KMnP [P4/nmm] was studied in DFT-PBEsol, where its net magnetic moment μ equals 0.00 μB/atom.
Within DFT (LDA), CsCl-type SiCo [Pm3̄m] is found to have a net magnetic moment μ of 0.16 μB/atom.
La₂MoN₂O₂ [P6̄m2] (under an applied pressure of 5 GPa) was studied in DFT-PBE, where its net magnetic moment μ equals 0.15 μB/atom.
Within PBE+D3, CeCuSn [P6₃mc] is found to have a net magnetic moment μ of 0.29 μB/atom. Experiment gives CeCuSn (P63mc) a saturation moment per atom of 0.3333 μB (in a saturating field, 5 K, VSM magnetisation at 80 kOe).